Task: estimate the HSE06+D3 result for KSbI4 (C2/m) ((100) biaxial strain, ε = -0.75%).
Answer: longest I–X distance (X = first-shell neighbor) 3.057 Å and lattice strain perpendicular to the (100) planes 0.655 %

Task: estimate the HSE06 result for K2AgMnBr6 (C2/m) (ferromagnetic (001) planes stacked antiferromagnetically).
Answer: computed band-gap energy 0.57 eV

Q: What does PET-OMat-S+D3(BJ) (machine-learned potential) give for Cu2ZnZrS4 (Pmn2_1)?
A: The average volume per atom is 19.4 A^3/atom.

Task: estimate the HSE06 result for LiAgHgSiS4 (Pc) (at the lattice parameters of LiAgHgSiSe4).
Answer: computed band-gap energy 2.05 eV

Task: estimate the r2SCAN+D4 result for demicheleite-(Cl) (bismuth thiochloride) (Pnma).
Answer: average volume per atom 26.0 A^3/atom
Experimentally, it has a volume of 25.33 Å³/atom (diffraction).

Q: What does HSE06 give for WAg5Zn4 (P4/mmm)?
A: The average volume per atom is 15.9 A^3/atom.

Task: estimate the AK13 result for AgNa2Cl3 (P-3m1).
Answer: mean clamped-ion dielectric constant 2.509, n_avg (long-wavelength limit, mean over directions) 1.584 and signed birefringence (n_ε − n_ω) -0.053

Q: What does r2SCAN give for PtAg2Au2 (Cm)?
A: The E_f is -0.04 eV per atom.